Simulation summary

Compound; Symmetry; Method; Energy of formation [eV/atom]; experiment
B2GdIr3; P6/mmm; r2SCAN; -0.74; -
GePd2Sm; Pnma; r2SCAN; -0.93; -
Ti2Co4CdSn; R-3m; PBEsol; -0.27; -
I6MnTc; R3; r2SCAN+U+rVV10; -0.46; -
Tl2ReBr6; Fm-3m; r2SCAN; -0.75; -
CaBeF4 (calcium fluoroberyllate); Cmcm; PBE; -3.60; -
BeMgTe4Zn2; I-42m; HSEsol; -0.65; -
Ba3CoH5; I4/mcm; r2SCAN; -0.31; -
Li2Se4SnZn; Pc; HSEsol; -0.93; -
AuInSe2; P-421m; r2SCAN+rVV10; -0.42; -
As2BaNiV; P4/nmm; r2SCAN; -0.81; -
trigonal lithium hexafluorozirconate; -; PBE; -3.42; -
pyrochlore tungsten trioxide; -; PBE; -2.13; WO3 (P21/c): formation enthalpy = -842.9 kJ/mol
FeH8Mg2Sr; P-3m1; PBE; -0.38; -
GdN5YZr3; R3m; r2SCAN; -1.91; -
Ba2BrP7; P21/m; r2SCAN; -0.94; -